* Ca2RuZnO6 (space group I4/m, No. 87): SevenNet-0 (machine-learned potential) formation energy -1.85 eV atom⁻¹
* WNbV2C3 (space group R3m, No. 160): MACE-MPA-0 (machine-learned potential) bulk modulus 288 GPa
* Ge2Mg3ZnO6 (space group P4mm, No. 99): r2SCAN+rVV10 formation energy -1.80 eV atom⁻¹
* rhombohedral CrCl3: HSEsol calculated band gap 3.78 eV [experimental value: optical gap 1.76 eV (single crystal, low-temperature absorbance)]
* PbGe3 (space group P-4m2): PET-OMat-S (machine-learned potential) formation energy 0.18 eV atom⁻¹
* Pb2ZnSn3S6 (space group C2/m, No. 12), on the lattice of Pb2CdSn3S6: HSE06 calculated band gap 0.79 eV
* VFeNi4 (space group Cmmm, No. 65), on the lattice of VFePd4: r²SCAN magnetic moment per atom 0.41 μB/atom
* AlMnNi2C (space group P4/mmm, No. 123): PET-OMat-S (machine-learned potential) arithmetic mean of the Voigt and Reuss shear moduli 107.4 GPa, isotropic Young's modulus in the Voigt–Reuss–Hill (VRH) scheme 277.5 GPa, elastic modulus C11 399.6 GPa, elastic modulus C12 126.8 GPa, elastic modulus C13 114.7 GPa, elastic modulus C33 497.2 GPa
* Ti (space group Pm-3n, No. 223): LDA magnetic moment per atom 0.00 μB/atom
* V3B4 (space group Immm, No. 71), +3% shear strain between [001] and [010]: r²SCAN DOS within ~0.2 eV of E_F 0.387 states/eV per atom, strain energy E_s 5.653 meV atom⁻¹, τ 7.130 GPa
* RbCuScF6 (space group P312, No. 149), on the lattice of RbCuAlF6: rSCAN (remark: doubtful: the average over energy may be far from the value at the Fermi level itself, and can even change the other way) DOS within ~0.2 eV of E_F 0.616 states/eV per atom
* Ca2CN2H2 (space group P-3m1, No. 164): rev-vdW-DF2 calculated E_g^dir 3.648 eV
* VAu (space group P21/m, No. 11): r²SCAN volume 15.5 Å3/atom
* Rh4Sb4SeS3 (space group R3, No. 146), +3% biaxial strain in the (0001) plane, other dimensions held: HSE06 calculated band gap 1.29 eV
* Au2GeO3 (space group Imm2): HSE06 (remark: doubtful) calculated band gap 0.86 eV
* Pb2Se3 (space group C2/c, No. 15): PBEsol volume 27.0 Å3/atom
* Ti2Zr2O (space group P4/mmm, No. 123), -1.6% biaxial strain in the (110) plane: r²SCAN cell length a 4.518 Å, unit-cell edge length c 4.016 Å, ρ 5.962 g/cm³, mean NN distance 2.311 Å, smallest first-neighbour distance of zirconium 2.259 Å, longest Zr–X distance (X = first-shell neighbor) 2.259 Å
* Li2CdSn (space group Fm-3m, No. 225): LDA elastic modulus C44 51.57 GPa, Hill-averaged Poisson ratio 0.275
* VGe2 (space group I4/mmm): PBEsol DOS within ~0.2 eV of E_F 0.423 states/eV per atom, mean Fermi velocity ⟨v_F⟩ 4.871 10⁵ m/s, arithmetic mean of the Voigt and Reuss shear moduli 114.1 GPa, isotropic Young's modulus in the Voigt–Reuss–Hill (VRH) scheme 272.1 GPa, elastic modulus C11 233.1 GPa, elastic modulus C12 127.2 GPa
* Mo3WTe8 (space group Imm2, No. 44): MS2 (remark: doubtful) harmonic average of the effective mass of holes over crystal directions 1.474 m_0
* Zr2S3 (space group C2/m, No. 12): PBEsol reflectance (589 nm) 30.13 %, n at 589 nm 1.843, 589 nm extinction coefficient 1.571, n at 193 nm 2.209, 193 nm extinction coefficient 2.051
* V2RuIrRh8 (space group C2/m, No. 12), +2.4% shear strain between [100] and [010]: SevenNet-0 (machine-learned potential) strain energy E_s 2.280 meV atom⁻¹, τ 2.174 GPa
* LaRu12B6 (space group R-3m, No. 166): PBEsol calculated band gap 0.00 eV
* CsVN2 (space group Fd-3m, No. 227), +1% uniaxial strain along [110]: PET-OMat-S+D3(BJ) (machine-learned potential) strain energy E_s 0.688 meV atom⁻¹, axial stress under uniaxial loading (tensile positive) 1.205 GPa